Calculated properties

compound, symmetry, system, method, remark, volume [Å³ per atom], measured
Bi3SeTe2, P3m1, -1.6% (0001) biaxial strain, GFN1-xTB (tight binding), -, 29.2, -
Mo2S3Se, P-3m1, +2% (0001) biaxial strain, PBE+D3(BJ), -, 18.5, -
HgP6Sn3Zn2, P-4m2, -, DFT-PBE, -, 24.2, -
1T-titanium ditelluride, P-3m1, -, PBE+D3(BJ), -, 25.2, volume 26.76 Å³/atom (diffraction)
BiSb3Te6, R3m, -, PET-OMat-S+D3(BJ) (machine-learned potential), -, 32.4, -
cubic perovskite lead metastannate, -, -, DFT-PBE, -, 13.9, PbSnO3 (Fd-3m): volume 15.39 Å³/atom (diffraction)
Hf2N4TiZr, P2/m, -2% (100) biaxial strain, MACE-MPA-0 (machine-learned potential), -, 11.1, -
tungsten trioxide (WO3), Pbca, -1% axial strain in the [001] direction, PET-OMat-S (machine-learned potential), doubtful, 14.2, unstrained WO3 (P21/c): volume 13.22 Å³/atom (diffraction)
GeS2SnTe2, Pm, at p = 4.5 GPa, PBE+D3(BJ), -, 22.2, -
Al3Ga2In3N8, P3m1, -2.4% axial strain in the [11-20] direction, DFT-PBE, -, 12.7, -
W7Fe6B8, P2/m, -, DFT-PBE, -, 10.3, -
Bi4Co3CrO12, R3, -, PBE+U, -, 12.8, -
Ba2F6OTi, Cc, +3% axial strain in the [010] direction, DFT-PBEsol, -, 15.4, unstrained Ba2F6OTi (Cc): volume 15.49 Å³/atom (diffraction)
ScLuO3, P-3m1, -, DFT-PBEsol, -, 11.5, -
SiSn, P6_3mc, -, DFT-PBE, -, 28.2, -
AlAs4In5P2, Pm, -2.4% (001) biaxial strain, PET-MAD-S 1.6 (machine-learned potential), -, 25.6, -
BiCa2NbO6, I4/m, -, SevenNet-l3i5 (machine-learned potential), -, 14.5, -
HfRe3VZr, P6_3mc, +1.5% (0001) biaxial strain, PET-OMat-S (machine-learned potential), -, 17.5, -
GaIn3Se2Te2, C2, -1.6% axial strain in the [001] direction, DFT-PBEsol, -, 27.7, -
BaCaZr2O6, Amm2, -, DFT (LDA), -, 14.0, -
FeAs, P63/mmc, -, PET-OMat-S (machine-learned potential), not the ground state, 14.2, FeAs (Pnma): volume 13.81 Å³/atom (diffraction)
O5TaV, I4mm, -, PET-MAD-S 1.6 (machine-learned potential), -, 16.9, O5TaV (Pnma): volume 16.19 Å³/atom (diffraction)
B2 CaHg, -, -, DFT-PBEsol, -, 25.8, -
C3Si2Zr5, R-3m, -, PET-OMat-S (machine-learned potential), -, 15.7, -
WMo3Te8, Imm2, -, r²SCAN+rVV10, -, 25.8, -
CrN3NbV, P-62c, -, PET-OMat-S (machine-learned potential), -, 10.1, -
N2PtTi, R-3m, -, DFT-PBEsol, -, 10.3, -
O2SnZn, Pm, at p = 1 GPa, rev-vdW-DF2, -, 17.7, -
lead metaniobate (PbNb2O6), R3, -, MACE-MPA-0 (machine-learned potential), -, 14.5, PbNb2O6 (R3m): volume 13.62 Å³/atom (diffraction)
In2AlP2As, P3m1, -, PBEsol+D3(BJ), -, 23.8, -
BiLi2NbSe6, R-3, -, MACE-MPA-0 (machine-learned potential), -, 25.2, -
Hf4N5Zr, I4/m, -1.6% (001) biaxial strain, PET-OMAD-S (machine-learned potential), -, 11.1, -